DFT results

formula & space group & system & method & remark & result & measured \\
\hline
RbCsCd2As2 & P-3m1 & - & HSE06 & - & minimum optical phonon frequency ω$_{min}$ at the Γ point (imaginary modes negative) 35.95 cm^-1 & - \\
BaSr$_{3}$O$_{8}$ & Imm2 & - & PBEsol & - & average high-frequency dielectric constant 2.926; direction-averaged n(0) 1.710 & - \\
beta-aluminium titanate & Cmcm & +1% axial strain in the [001] direction & HISS & - & computed band gap 5.59 eV & - \\
Be$_{2}$Zn$_{3}$Se$_{3}$TeS & Cm & - & PBEsol & - & static dielectric constant 9.5 & - \\
CaTlAlS$_{4}$ & Cmcm & - & HSE06 & - & computed E$_{g}$^dir 1.663 eV & - \\
MgZnSc$_{4}$O$_{8}$ & R3m & - & PBEsol & - & elastic constant C$_{33}$ 243.6 GPa; elastic constant C$_{44}$ 56.84 GPa; Poisson's ratio (Voigt–Reuss–Hill average) 0.317; longitudinal sound velocity v$_{l}$ (polycrystalline) 7.893 km/s; polycrystalline shear wave velocity 4.090 km/s; Debye characteristic temperature from elastic data 600.6 K & - \\
MgHgO2 & R-3m & - & PBEsol+D3(BJ) & - & elastic constant C$_{44}$ -9.88 GPa & - \\
La$_{2}$NiPdMn$_{2}$Ge$_{4}$ & C222 & - & r2SCAN & - & compression modulus 100 GPa & - \\
Cd$_{5}$HgZn$_{2}$Te$_{8}$ & P3m1 & - & r2SCAN & - & calculated density 5.909 g/cm³; average distance from each atom to its closest neighbor 2.774 Å; lattice constant a 4.547 Å; lattice constant c 30.04 Å; average Te-site bond length (4 nearest neighbors) 2.797 Å & - \\
MgCu2GeTe3Se & Cm & - & PBEsol & - & ΔE$_{f}$ -0.28 eV atom⁻¹ & - \\
InAu2Bi & Pm & - & r2SCAN & doubtful: it relaxed to a cell whose proportions differ from the given one's by over 8% & average volume per atom 23.1 A^3/atom & - \\
NbPdZn$_{2}$ & P4/mmm & - & PET-OMat-S (machine-learned potential) & without LO-TO splitting & highest Γ-point phonon frequency 214 cm^-1 & - \\
Cd$_{5}$SnS$_{4}$Se$_{2}$ & P$\bar{3}$m1 & - & optB88-vdW & doubtful: it includes the strain energy of another functional's geometry & ΔE$_{f}$ -0.67 eV atom⁻¹ & - \\
strontium monosilicide (SrSi) & R$\bar{3}$m & with the lattice vectors of SrAl & PBEsol & doubtful & c-axis Drude plasma frequency 1.879 eV & - \\
AlGa$_{2}$PAs$_{2}$ & I$\bar{4}$m2 & - & HSE06 & doubtful: it includes the strain energy of another functional's geometry & ΔE$_{f}$ -0.53 eV atom⁻¹ & - \\
BaCuGe3 & I4mm & - & MACE-MPA-0 (machine-learned potential) & - & polycrystalline shear modulus in the Voigt-Reuss-Hill approximation 23.62 GPa; Hill Young's modulus E$_{H}$ 62.09 GPa; elastic constant C$_{11}$ 83.59 GPa; elastic constant C$_{12}$ 46.95 GPa; elastic constant C$_{13}$ 38.70 GPa; elastic constant C$_{33}$ 85.45 GPa & - \\
TaCuAl & P$\bar{6}$2m & - & HSE06 & doubtful: it includes the strain energy of another functional's geometry & ΔE$_{f}$ -0.10 eV atom⁻¹ & - \\
PdNiTe$_{4}$ & P2/m & under +4.5% shear between [001] and [010] & OFR2 & - & average DOS within approximately ±0.2 eV of the Fermi level 0.487 states/eV per atom & - \\
K4NiSb2S8 & P-1 & - & HISS+SOC & - & computed band gap 3.49 eV & - \\
W$_{2}$IrRh & I4/mmm & - & PBEsol & - & average DOS within approximately ±0.2 eV of the Fermi level 0.444 states/eV per atom; Fermi-surface average of v$_{F}$ 7.386 10⁵ m/s; polycrystalline shear modulus in the Voigt-Reuss-Hill approximation 191.0 GPa; Hill Young's modulus E$_{H}$ 483.4 GPa; elastic constant C$_{11}$ 494.8 GPa; elastic constant C$_{12}$ 308.3 GPa & - \\
B19 WIr & Pmma & -0.75% biaxial strain parallel to (010) & vdW-DF2 & - & minimum optical phonon frequency ω$_{min}$ at the Γ point (imaginary modes negative) 82.82 cm^-1 & - \\
LiNbO3-type magnesium metatitanate & - & - & PBEsol & - & ΔE$_{f}$ -3.06 eV atom⁻¹ & MgTiO3 (R-3): formation enthalpy -1570 kJ/mol (298 K, Kubaschewski's thermochemical tables) \\
LaSO & I4/mmm & - & PET-OMAD-S+D3(BJ) (machine-learned potential) & - & average volume per atom 19.5 A^3/atom & LaSO (Cmce): volume 19.43 Å³/atom (diffraction) \\
Pb$_{3}$Cd$_{2}$S$_{2}$Se$_{3}$ & R3m & - & PBEsol & doubtful & average high-frequency dielectric constant 16.35; direction-averaged n(0) 4.043 & - \\
ScSi$_{2}$TaO$_{8}$ & I$\bar{4}$m2 & - & PET-OMAD-S (machine-learned potential) & - & minimum optical phonon frequency ω$_{min}$ at the Γ point (imaginary modes negative) 141.6 cm^-1; lattice thermal conductivity (κ$_{xx}$ + κ$_{yy}$ + κ$_{zz}$)/3 at room temperature 14.46 W m-1 K-1; lattice thermal conductivity κ$_{⊥}$ (normal to c) at room temperature 13.00 W m-1 K-1; c-axis lattice thermal conductivity at room temperature 17.39 W m-1 K-1; directionally averaged lattice thermal conductivity at room temperature without isotope scattering 14.49 W m-1 K-1 & - \\
Sr$_{2}$CaSnTe$_{2}$Se$_{2}$ & P2/m & under +3.6% shear between [001] and [010] & r2SCAN & - & average distance from each atom to its closest neighbor 3.129 Å; shortest center-to-vertex distance in the Sn coordination polyhedron 3.123 Å; longest Sn bond length in the first coordination shell 3.197 Å & - \\
FePtNi$_{10}$ & C2/m & - & r2SCAN & - & mean separation ⟨d⟩ between iron and its 12 closest neighbors 2.505 Å; mean separation ⟨d⟩ between platinum and its 12 closest neighbors 2.527 Å & - \\
MnNi$_{2}$Ga & P4/mmm & - & PBEsol & - & minimum optical phonon frequency ω$_{min}$ at the Γ point (imaginary modes negative) 168.7 cm^-1 & - \\
BaMgAlSn$_{2}$ & I$\bar{4}$m2 & - & HSE06 & - & average DOS within approximately ±0.2 eV of the Fermi level 0.386 states/eV per atom & - \\
Ga$_{3}$P$_{2}$Sb & P$\bar{4}$m2 & with the lattice vectors of Al$_{3}$P$_{2}$Sb & PET-MAD-S 1.6+D3(BJ) (machine-learned potential) & without LO-TO splitting & highest Γ-point phonon frequency 367 cm^-1 & Ga3P2Sb (alloy, F-43m): highest zone-centre phonon 335 cm⁻¹ (film, Raman scattering) \\
Ba$_{2}$AgO$_{2}$F & R$\bar{3}$m & - & r2SCAN+rVV10 & doubtful & reciprocal of the direction-averaged inverse hole effective mass 2.930 m_e & - \\
InAlSe2Te & Cm & - & r2SCAN+D3(BJ) & without LO-TO splitting & highest Γ-point phonon frequency 322 cm^-1 & - \\